Calculated properties

ordered TiGa0.5Al0.5 (Pmmm, #47), (110) surface, 4.6 Å film by LDA → calculated Eg 0.0 eV
hexagonal InN, (11-20) surface, 3.5 Å film by PBE → calculated Eg 1.1 eV [experiment: bulk InN (P63mc): band gap 0.7 eV (photoluminescence)]